Within r2SCAN + spin-orbit coupling, Ti2NiOsSb2 (space group I-42d, #122) is found to have a magnitude of the valence-band spin splitting of 0.00 meV and a magnitude of the conduction-band spin splitting of 0.00 meV.
La4CoO8 (space group C2/c, #15) was studied in r2SCAN+U, where its O 2p PDOS per atom integrated over occupied states equals 4.8 and its band center ε_2p − E_VBM of occupied O states equals -1.94 eV.
Within r2SCAN, Gd2ZnPo2O6(SO4)2 (space group P-1, #2) is found to have a hole effective mass along [100] of 1.9 m_0 and an effective hole mass 11° away from the [01−1] direction of 26 m_0.
C9H10BF3N3P (space group P2_1, #4) was studied in r2SCAN+rVV10, where its stiffness coefficient c44 equals 8.5 GPa, its stiffness coefficient c55 equals 4.3 GPa, its stiffness coefficient c66 equals 4.7 GPa, its stiffness coefficient c15 equals 0.3 GPa, its stiffness coefficient c25 equals 2.0 GPa and its stiffness coefficient c35 equals 2.3 GPa.
Within r2SCAN+rVV10, Rb3NaAg2As2 (space group Pm, #6) is found to have an effective mass of holes along c* of 2.2 m_0, an effective mass of holes in the b direction of 3.1 m_0 and a hole effective mass along [100] of 6.8 m_0.
Within r2SCAN, Bi2O2(SO4) (space group C2/c, #15) is found to have a stiffness coefficient c11 of 158 GPa, a stiffness coefficient c12 of 81.0 GPa, a stiffness coefficient c13 of 73.0 GPa, a stiffness coefficient c22 of 117 GPa, a stiffness coefficient c23 of 57.2 GPa and a stiffness coefficient c33 of 148 GPa.
Within r2SCAN + spin-orbit coupling, ThO2 (space group Pnma) is found to have a valence-band spin-orbit splitting ΔSO of 0.34 eV, a magnitude of the valence-band spin splitting of 0.00 meV, a valence-band linear Rashba/Dresselhaus spin-splitting coefficient of 0.00 eV Å, a magnitude of the conduction-band spin splitting of 0.00 meV and a conduction-band spin-splitting constant α of 0.00 eV Å.
Mg5Si2O8F2 (space group P2_1/c, #14) was studied in r2SCAN, where its stiffness coefficient c11 equals 211 GPa, its stiffness coefficient c12 equals 71.8 GPa, its stiffness coefficient c13 equals 75.7 GPa, its stiffness coefficient c22 equals 288 GPa, its stiffness coefficient c23 equals 69.0 GPa and its stiffness coefficient c33 equals 206 GPa.
Na3MnCr2O6 (space group C2/m, #12) was studied in r2SCAN+U, where its Mn 3d PDOS per atom integrated over occupied states equals 4.9, its band center ε_3d − E_VBM of occupied Mn states equals -3.91 eV, its Cr 3d PDOS per atom integrated over occupied states equals 4.1, its band center ε_3d − E_VBM of occupied Cr states equals -2.49 eV, its O 2p PDOS per atom integrated over occupied states equals 5.1 and its band center ε_2p − E_VBM of occupied O states equals -3.62 eV.
Within r2SCAN, PdAgAuSn2 (space group P4/nmm) is found to have a volume per atom of 20.2 Å3/atom.
ScAl2Ge (space group I4/mmm, #139) was studied in r2SCAN, where its optical dielectric constant (real part, 633 nm) equals 3.2 and its imaginary part of the dielectric constant at a wavelength of 633 nm equals 34.
Within r2SCAN shifted to the HSE06 gap, Na2TiV2Se6 (space group P-1, #2) is found to have a n (λ = 589 nm, E at 21° to a) of 2.39, an index of refraction at 589 nm for light polarized 16° from the c-axis of 2.86 and a RI at 589 nm (vibration direction 21° from b) of 2.80.
TiNbCuAu (space group P4mm, #99) was studied in r2SCAN, where its DOS(EF) (with SOC) equals 0.58 per eV per atom.
Within r2SCAN, V5CrMn4 (space group P4/mmm, #123) is found to have an average volume of vanadium atoms by Bader partitioning of 11.4 Å^3, an average volume of chromium atoms by Bader partitioning of 13.9 Å^3 and an average volume of manganese atoms by Bader partitioning of 14.7 Å^3.
SrPd2SnP (space group P4/nmm, #129) was studied in r2SCAN, where its P 3p PDOS per atom integrated over occupied states equals 3.9 and its occupied P 3p band center relative to the Fermi level equals -3.75 eV.
CsCdAuTe2 (space group Cmme) was studied in r2SCAN + spin-orbit coupling, where its magnitude of the valence-band spin splitting equals 0.00 meV, its valence-band linear Rashba/Dresselhaus spin-splitting coefficient equals 0.00 eV Å, its magnitude of the conduction-band spin splitting equals 0.00 meV and its conduction-band spin-splitting constant α equals 0.00 eV Å.
Ruddlesden-Popper Sr3Mn2O7 was studied in GW (G0W0@r2SCAN), where its calculated min. direct gap equals 2.58 eV, its calculated band gap with SOC equals 2.56 eV, its Z factor at the valence band edge equals 0.69 and its renormalisation factor Z at the conduction-band minimum equals 0.70.
Within HSE06, KHgAsO4 (space group I-4) is found to have a calculated min. direct gap of 3.70 eV, a calculated band gap with SOC of 3.40 eV and a calculated lowest direct bandgap including spin-orbit interaction of 3.66 eV.
Within r2SCAN+rVV10, C8H8Cl2O4S (space group P-1, #2) is found to have a volume per atom of 10.9 Å3/atom. Experiment gives it a volume of 11.94 Å³/atom (296 K, diffraction).
Within r2SCAN+rVV10 shifted to the HSE06 gap, barium orthothiophosphate (Ba3P2S8) (space group P2_1/c, #14) is found to have a n (λ = 589 nm, E at 42° to a) of 2.29, an index of refraction for b-polarized light (589 nm) of 2.31 and an index of refraction at 589 nm for light polarized 42° from the c-axis of 2.32.
Within r2SCAN+U, SrCoPoO5 (space group C2/c, #15) is found to have an E(VB) − E(VB−1) in the spin channel of the valence-band maximum of 0.00 eV.
Within r2SCAN, KCd2Zn2P3 (space group R-3m) is found to have a P 3p PDOS per atom integrated over occupied states of 4.7 and an occupied P 3p band center relative to the Fermi level of -2.71 eV.
Within r2SCAN, Ba3Rh4Ge4 (space group I-43m, #217) is found to have an optical dielectric constant (real part, 633 nm) of 2.2 and an imaginary part of the dielectric constant at a wavelength of 633 nm of 13.
Sr4MgAg3 (space group Pmm2) was studied in r2SCAN, where its luminous transmittance T_lum for a 10 nm thin film equals 49 %, its hyperbolic bandwidth equals 0.00 eV and its mean imaginary dielectric constant ε₂ due to interband transitions at wavelengths of 800 to 2500 nm equals 32.